At the PBEsol+SOC level, CuNb2S6 (space group No. 2) shows a calculated bandgap of 0.00 eV. According to PBE0-1/3+SOC, Al3As7Ga2In2 (space group No. 160) has a calculated bandgap of 1.98 eV. At the WC level, Sr2AuO2Br (space group R-3m) (on the lattice of Sr2AuO2Cl) shows a calculated bandgap of 2.54 eV. According to r²SCAN, Ag2CdS3SeSi (space group No. 8) has a calculated bandgap of 1.22 eV. At the r²SCAN level, SrIr2Si2 (space group I4/mmm) shows a calculated bandgap of 0.00 eV. According to PBEsol, AgAl3Ge2Mg3 (space group No. 189) has a calculated bandgap of 0.00 eV. At the DD-RSH-CAM level, NaAlSe2 (space group I-42d) shows a calculated bandgap of 4.48 eV. According to LAK, AuTi2V2 (space group No. 139) has a calculated bandgap of 0.00 eV. At the HSE06 level, Cs4BaSr3Bi4 (space group I-42m) (+1.6% biaxial strain in the (001) plane) shows a calculated bandgap of 1.11 eV. At the rev-vdW-DF2 level, CNNb2 (space group No. 44) shows a calculated bandgap of 0.00 eV. According to LC-ωPBE, Br2Ti (space group No. 160) (using the TiCl2 cell parameters) has a calculated bandgap of 4.92 eV. At the HSE06 level, Al3GaN4 (space group No. 160) (biaxial ε∥ = +1%, (0001) plane) shows a calculated bandgap of 4.24 eV. Experiment gives Al0.75Ga0.25N (alloy, wurtzite, P63mc) a band gap of 5.25 eV (film, 300 K, deep-UV photoluminescence).